First-principles data

| formula | space group | case | theory | V/N [Å3/atom] | measured |
|---|---|---|---|---|---|
| RbNa2As | Pmmn | - | HSEsol | 30.9 | - |
| BiCs$_{2}$F$_{6}$In | Fm-3m | - | r2SCAN | 22.8 | - |
| ILuNa$_{2}$O$_{6}$ | P2$_{1}$/c | - | PBE | 12.7 | - |
| AuGeLa | P-6m2 | - | r2SCAN | 24.1 | AuGeLa (P63mc): volume = 23.45 Å³/atom (diffraction) |
| Ba$_{3}$Cl$_{3}$GeK | Pm-3m | - | HSEsol | 33.8 | - |
| H$_{3}$Mn$_{2}$Ni$_{2}$O$_{8}$ | P1 | - | r²SCAN+rVV10 | 7.7 | - |
| UMn4B4 | Immm | - | r2SCAN | 10.2 | - |
| tetragonal Rb2KScF6 | - | - | r2SCAN | 18.1 | volume = 18.27 Å³/atom (240 K, diffraction) |
| NiO$_{5}$Sr$_{2}$Tl | Ima2 | - | r²SCAN+U | 15.2 | - |
| CrO$_{6}$VY$_{2}$ | P2$_{1}$/c | - | PBE | 11.2 | - |
| As$_{5}$CrLa$_{3}$ | P6$_{3}$/mcm | - | r²SCAN+rVV10 | 22.8 | - |
| F$_{8}$Fe$_{3}$Li$_{2}$ | P-1 | - | r²SCAN+U | 11.2 | - |
| F$_{6}$LaLu | P2$_{1}$/m | nonmagnetic calculation | r2SCAN | 12.9 | - |
| As$_{2}$Mn$_{4}$Te | I-4m2 | - | r²SCAN+rVV10 | 23.2 | - |
| Sr2TiTaO6 | I4/m | - | r2SCAN | 12.5 | - |
| AlBe$_{4}$Cr | P6$_{3}$mc | - | PBEsol | 9.4 | - |